DFT (PBEsol) gives La2ScTiO6 in P4/mmm (remark: doubtful) a largest single-site spin moment (m_max) of 0.000 μB. rigid-ion Morse (force field) predicts that GeSi2O6 in C222 (ε_biax = +2.4% in the (100) plane) has a strain energy per atom of 10.32 meV atom⁻¹ and an average in-plane stress (tensile positive) of 4.640 GPa. r²SCAN+D3(BJ) predicts that InGa3S4 in P3m1 (on the lattice of InGa3Se4) has a mean nearest-neighbor separation of 2.433 Å and a ⟨dNN⟩ (S site, 3-fold coordination) of 2.433 Å. DFT (PBEsol) gives Fe2PBr in R-3m (at 3 GPa) an average vF of 1.581 10⁵ m/s and a largest single-site spin moment (m_max) of 0.992 μB. DFT (PBEsol) predicts that ZnGeN2 in P3m1 has a formation energy from the elements of -0.11 eV per atom. SevenNet-0 (machine-learned potential) gives FeNiB2 in Amm2 a cell volume per atom of 8.0 A^3/atom. r2SCAN meta-GGA predicts that WC-type NbN in P-6m2 has a lowest q = 0 optical phonon frequency ν_opt (minus sign if imaginary) of 520.9 cm^-1. SevenNet-l3i5+D3(BJ) (machine-learned potential) gives HfSSe in P3m1 (+4.5% shear strain between [1-100] and [0001]) a lowest q = 0 optical phonon frequency ν_opt (minus sign if imaginary) of 113.1 cm^-1. DFT (PBE) gives PtAu in Imma (remark: doubtful: it includes the strain energy of another functional's geometry) a total-energy difference E − E(ordered R-3m) of 28.41 meV atom⁻¹. r2SCAN meta-GGA gives LaYRh6Al4 in P6/mmm (cell parameters taken from LaYRh6Sn4) (remark: doubtful) an electronic density of states near the Fermi level (within about 0.4 eV) of 0.669 states/eV per atom. optB88-vdW gives SrCaHfAlO6 in F-43m (ε_biax = -1.5% in the (001) plane) an electronic density of states near the Fermi level (within about 0.2 eV) of 0.436 states/eV per atom. MACE-MPA-0 (machine-learned potential) gives ReNiGe in F-43m a bulk modulus K of 195 GPa. r2SCAN meta-GGA predicts that ordered Ga1.5Al0.5BN3 in Cm (10 GPa) has a cell volume per atom of 9.0 A^3/atom. DFT (PBEsol) predicts that InGa5N6 in P3m1 has a computed smallest direct gap of 0.803 eV. PET-OMat-S (machine-learned potential) gives delta-WN a cell volume per atom of 10.4 A^3/atom. Measurements on it find a volume of 10.23 Å³/atom (diffraction). DFT-LDA predicts that Ru3Ni in Pmmm (ε_biax = -1% in the (001) plane) has an electronic density of states near the Fermi level (within about 0.2 eV) of 1.206 states/eV per atom and an average vF of 3.792 10⁵ m/s. MACE-MPA-0 (machine-learned potential) gives ordered WGe0.5Si0.5O4 in P3m1 a cell volume per atom of 23.1 A^3/atom. RPBE predicts that Au2AgSn2 in P3m1 has an electronic density of states near the Fermi level (within about 0.2 eV) of 0.392 states/eV per atom. DFT-LDA predicts that Ta3NbCN3 in Cm (remark: doubtful: it includes the strain energy of another functional's geometry) has a formation energy from the elements of -0.80 eV per atom. DFT-LDA predicts that Ta3WSi2 in C2 (+3.6% shear, axes [001] and [010]) has an electronic density of states near the Fermi level (within about 0.4 eV) of 0.633 states/eV per atom. SevenNet-l3i5 (machine-learned potential) gives ordered In0.4Ga0.2Al0.4P in R3m a bulk modulus K of 64 GPa. CHGNet 0.3.0 (machine-learned potential) gives TiSiO4 in F-43m (3 GPa) a cell volume per atom of 20.3 A^3/atom. r2SCAN meta-GGA gives D022 TiAl3 in I4/mmm a cell volume per atom of 15.6 A^3/atom. DFT (PBE) gives Mn3Fe9Co4 in Pmmm (-1.5% strain applied along the [001] axis) a unit cell dimension a of 5.698 Å, a lattice parameter b of 5.700 Å, a lattice constant c of 5.594 Å, a density of 8.255 g/cc, a mean nearest-neighbor separation of 2.450 Å and a smallest first-neighbour distance of cobalt of 2.452 Å.